DFT results

TaNbNi6 (space group P4/mmm)
functional: r2SCAN
orientationally averaged coefficient of linear thermal expansion αL at 300 K from fully quasiharmonic r²SCAN calculations: 9.4 ppm/K
fraction of the positive contribution to thermal expansion canceled by modes with negative Grüneisen parameters at 300 K (r2SCAN): 0.00 %

GeO5Pm2 (space group P21/c)
functional: r2SCAN
G-modulus: 53 GPa
Young's modulus: 140 GPa

Ag3CrO4 (space group C2)
functional: r2SCAN
computed E_gap: 0.0 eV

BaCu2O2 (space group I41/amd), temperature: 300, grain: 50
functional: Boltzmann equation in PET-MAD, on a structure that the potential relaxed and DFT didn't
orientationally averaged κph at T = 300 K from the BTE with MLIP force constants: 2.48 W/(m K)
MLIP-BTE lattice thermal conductivity κL in the best-conducting direction at 300 K: 2.80 W/(m K)
lowest principal lattice thermal conductivity (LTC) at 300 K from a phonon BTE calculation with a machine learning potential (MLP): 1.84 W/(m K)
ratio of maximum to minimum directional lattice thermal conductivity at 300 K from the Boltzmann transport equation with a machine learning interatomic potential: 1.52
mean phonon thermal conductivity κph at 300 K for isotopically pure material (Boltzmann transport, machine-learned force field): 2.49 W/(m K)
mean frequency-normalised phonon linewidth at 300 K from MLIP-based Boltzmann transport: 4.66 %

O6WY2 (space group P2/c)
functional: the Bethe-Salpeter equation (on r2SCAN's bands)
BSE-calculated electron–hole binding energy of the lowest-lying spin-singlet exciton: 1.253 eV
E(S1) − E(T1): 365.1 meV
first bright exciton's oscillator strength in its most strongly absorbed polarisation: 1.0 per nm³
total oscillator strength of the lowest bright exciton: 0.35 per nm³
offset above S1 of the lowest singlet exciton that is not optically dark: 8 meV
energy offset ΔE of the lowest optically bright exciton from the lowest singlet state: 319 meV

SnBi2Sb2 (space group R-3m)
functional: r2SCAN+rVV10
average volume per atom: 31 Å³ per atom

Sr2Br3F13 (space group P-1)
functional: PBE0
formation energy from the elements: -1.9 eV atom⁻¹

GeSe2Sn2Te (space group Pnma), temperature: 300, mass of: Ge, mass: 118.7
functional: Boltzmann equation in PET-MAD, on a structure that the potential relaxed and DFT didn't, with Ge's mass set to 118.7
mean phonon thermal conductivity at 300 K from ML-potential Boltzmann transport with mass substitution on one element: 1.54 W/(m K)
largest principal value of the MLIP-BTE lattice thermal conductivity tensor at 300 K after mass substitution on one element: 3.24 W/(m K)
Boltzmann-transport lattice thermal conductivity κl along the poorest-conducting direction at 300 K from a machine-learned force field after mass substitution on one element: 0.38 W/(m K)
MLIP-BTE phonon thermal conductivity anisotropy factor (highest/lowest direction) at 300 K with one element's atomic mass modified: 8.42
average isotopically pure lattice thermal conductivity at 300 K (BTE, machine-learning potential, atomic mass of one element changed): 1.57 W/(m K)
mean relative phonon linewidth at 300 K (BTE, machine-learning potential, one element's mass changed): 1.71 %

NiPS (space group Pbcn), temperature: 300
functional: r2SCAN+rVV10
r2SCAN-BTE phonon thermal conductivity at 300 K, maximised over all directions: 29.81 W/(m K)
isotopically pure average lattice thermal conductivity at 300 K (r2SCAN, BTE): 19.34 W/(m K)
four-phonon scattering fraction for heat-carrying modes at 300 K from the Boltzmann transport equation with r2SCAN: 4.9 %
r2SCAN BTE mean free path Λ50 at 50% thermal conductivity accumulation at 300 K: 76.0 nm
phononic thermal conductivity κph parallel to the crystallographic a axis at 300 K from the BTE at the r2SCAN level: 1.77 W/(m K)
b-axis lattice thermal conductivity at 300 K from the Boltzmann transport equation with r2SCAN: 24.85 W/(m K)

BiCsMn (space group P4/nmm)
functional: r2SCAN+rVV10
highest magnetic moment on any atom: 4.38 Bohr magnetons
magnetic polarization J: 0.00 T
energy of the lowest non-ferromagnetic order relative to the ferromagnetic state: -202 meV per magnetic atom
measured: ordered moment 4.33 μB (for Mn, at 8.5 K, by neutron diffraction, on a powder)

HfLu2S5 (space group C2/m), temperature: 300
functional: Boltzmann equation in PET-MAD, on a structure that the potential relaxed and DFT didn't
MLIP-BTE fraction of phonon thermal conductivity arising from intermode tunneling at 300 K: 2.00 %
τ_4ph⁻¹/τ_tot⁻¹ for heat-carrying phonons at T = 300 K (machine-learned potential, Boltzmann equation): 7.0 %
Λ50 at 300 K (phonon BTE, MLIP): 62.4 nm
phonon thermal conductivity along a at 300 K from the BTE with MLIP force constants: 2.56 W/(m K)
lattice contribution to the thermal conductivity along b at 300 K (Boltzmann transport, ML interatomic potential): 8.77 W/(m K)
κL along c at 300 K (MLIP-BTE): 5.60 W/(m K)

MgSb2 (space group I4122), temperature: 600, bands: hse06, carriers: holes, doping: 19
functional: strained cells' levels (r2SCAN, without spin-orbit coupling)
hole deformation potential: 1.0 eV

BH4P (space group Pmma)
functional: HSE06
computed E_gap: 5.7 eV

fluorite-type Al2Cu
functional: r2SCAN+rVV10
G-modulus: 63 GPa
Young's modulus: 158 GPa
measured: Al2Cu (I4/mcm): shear modulus 41.4 GPa (4.2 K, ultrasonic pulse-echo); Al2Cu (theta phase, I4/mcm): Young's modulus 109.9 GPa (4.2 K, pulse-echo-overlap ultrasound)

HfO2 (space group Pbcn), start: r²SCAN, carriers: holes
functional: G0W0@r2SCAN
mh* (G0W0, lightest direction): 2.34 mₑ
maximum directional hole effective mass (G₀W₀): 3.96 mₑ
assured hole density-of-states effective mass (G0W0): 5.95 mₑ
p-type Fermi surface complexity factor Nv*K* from G0W0: 4.3
assured Nv*K* for holes from single-shot GW: 3.6

CuPS(010) surface (space group Pnma)
functional: r2SCAN+rVV10
workfunction: 5.3 eV